With r²SCAN, we obtain for Al2SbSe4 (P4/nnc, No. 126) a r2SCAN gap without the coupling of 2.35 eV.
Calculations on YHTe (P-6m2, No. 187) with r²SCAN yield a r2SCAN gap without the coupling of 1.92 eV.
With r²SCAN, we obtain for HgZnCr2O8 (P-3m1, No. 164) a r2SCAN gap without the coupling of 2.06 eV.
With r²SCAN, we obtain for InRhBr6 (C2, No. 5) a r2SCAN gap without the coupling of 1.79 eV.
Calculations on C8H20Ga2O2 (P-1, No. 2) with r²SCAN yield a r2SCAN gap without the coupling of 5.04 eV.
With r²SCAN, we obtain for CsBS3O11 (P2_1/c, No. 14) a r2SCAN gap without the coupling of 6.70 eV.
With r²SCAN, we obtain for C14H7N4O12Rb (P-1, No. 2) a r2SCAN gap without the coupling of 2.32 eV.
With r²SCAN, we obtain for HgCrO4 (Cmcm) a r2SCAN gap without the coupling of 1.76 eV.
With r²SCAN, we obtain for C13H16Ru (P-1) a r2SCAN gap without the coupling of 3.39 eV.
With r²SCAN, we obtain for C11H10O5 (P21) a r2SCAN gap without the coupling of 3.45 eV.
With r²SCAN, we obtain for Tl2TiCl2F4 (C2/m, No. 12) a r2SCAN gap without the coupling of 2.89 eV.
With r²SCAN, we obtain for K3Lu(PO4)2 (P-3) a r2SCAN gap without the coupling of 5.82 eV.
With r²SCAN, we obtain for Sr2Cu2ZnO2Se2 (I4/mmm, No. 139) a r2SCAN gap without the coupling of 1.15 eV. In experiments on Sr2Cu2ZnO2Se2 (I4/mmm), the band gap is 2.16 eV (powder, diffuse reflectance).
Calculations on K2CeCl6 (C2/m, No. 12) with r²SCAN yield a r2SCAN gap without the coupling of 1.99 eV.
Calculations on LiLaTe2 (Pmmn, No. 59) with r²SCAN yield a r2SCAN gap without the coupling of 0.98 eV.
With r²SCAN, we obtain for chromium dinitride (CrN2) (P6_3/mmc, No. 194) a r2SCAN gap without the coupling of 0.75 eV.